hexagonal Mo<sub>2</sub>SSe<sub>3</sub> in P-6m2, (0001) biaxial strain, ε = -1.5% | HSE06@PBE | computed bandgap: 0.88 eV
tetragonal W<sub>2</sub>MoO<sub>9</sub> in P4/mmm | SCAN (remark: doubtful: it includes the strain energy of another functional's geometry) | formation energy per atom: -2.18 eV/atom
orthorhombic SnSi<sub>3</sub>Ge<sub>4</sub> in Pmm2, -4.5% biaxial strain parallel to (001), zero out-of-plane strain | GFN1-xTB (tight binding) | elastic strain energy: 57.78 meV/atom | avg. in-plane stress (+ = tension): -9.448 GPa
orthorhombic WRe<sub>3</sub>B<sub>8</sub> in Imm2, (001) biaxial strain, ε = -1.2% | DFT-PBEsol | distance from Re to its farthest first-shell neighbor: 2.269 Å | strain component in the direction normal to (001): 0.628 %
NbAg in Cmmm | optB88-vdW | polycrystalline transverse sound velocity: 2.055 km s⁻¹ | Debye temperature from elastic constants: 263.2 K
orthorhombic KLaZr<sub>2</sub>O<sub>6</sub> in Amm2 | DFT-r2SCAN | cell parameter a: 8.337 Å | b-axis lattice constant: 5.821 Å | c-axis lattice parameter: 5.858 Å | mass density: 5.333 g/cm3 | mean NN distance: 2.194 Å
rhombohedral ScBiFe<sub>2</sub>O<sub>6</sub> in R3, ferromagnetic (0001) sheets with alternating magnetization | vdW-DF-cx | average volume per atom: 11.5 Å3/atom
trigonal AuInSn in P3m1 | DFT-PBEsol | density of states N(E) averaged over approximately E<sub>F</sub> ± 0.2 eV: 0.430 states/eV per atom | average Fermi velocity: 10.81 10⁵ m/s
orthorhombic Li<sub>2</sub>ScTa in Pmm2 | DFT-PBE | average Fermi velocity: 3.380 10⁵ m/s
cubic Sr<sub>2</sub>TiMnO<sub>6</sub> in Fm-3m | DFT-PBEsol (remark: not the ground state) | bulk modulus B: 189 GPa
orthorhombic Al<sub>4</sub>AsSb<sub>3</sub> in Amm2 | PET-OMAD-S (machine-learned potential) | bulk modulus B: 53 GPa
zeta-niobium pentoxide, -1.5% uniaxial strain parallel to [100] | DFT-PBEsol | distance from O to its farthest first-shell neighbor: 2.217 Å | mean ε<sub>trans</sub>: 0.467 %
orthorhombic BaPbHf<sub>2</sub>O<sub>6</sub> in Pmm2, +1.6% uniaxial strain parallel to [001] | DFT-PBEsol | distance from Ba to its farthest first-shell neighbor: 3.091 Å | mean ε<sub>trans</sub>: -0.378 %
cubic RbAgF<sub>3</sub> in Pm-3m | SevenNet-0 (machine-learned potential) | average volume per atom: 17.4 Å3/atom; vs observed: RbAgF3 (I4/mcm): volume 16.94 Å³/atom (diffraction)
monoclinic InGa<sub>2</sub>Al<sub>3</sub>Sb<sub>6</sub> in Pm | MACE-MPA-0 (machine-learned potential) | arithmetic mean of the Voigt and Reuss shear moduli: 23.70 GPa | VRH Young's modulus: 61.21 GPa | Hill-averaged Poisson ratio: 0.292 | empirical-model Hv: 3.578 GPa | speed of sound (longitudinal, polycrystalline): 4.103 km s⁻¹ | polycrystalline transverse sound velocity: 2.226 km s⁻¹
tetragonal TiTaHfCo<sub>9</sub> in P4mm | DFT-PBEsol | mass density: 11.26 g/cm3 | mean NN distance: 2.502 Å | cell parameter a: 3.592 Å | c-axis lattice parameter: 10.72 Å | mean distance between the hafnium site and the 12 closest atoms: 2.574 Å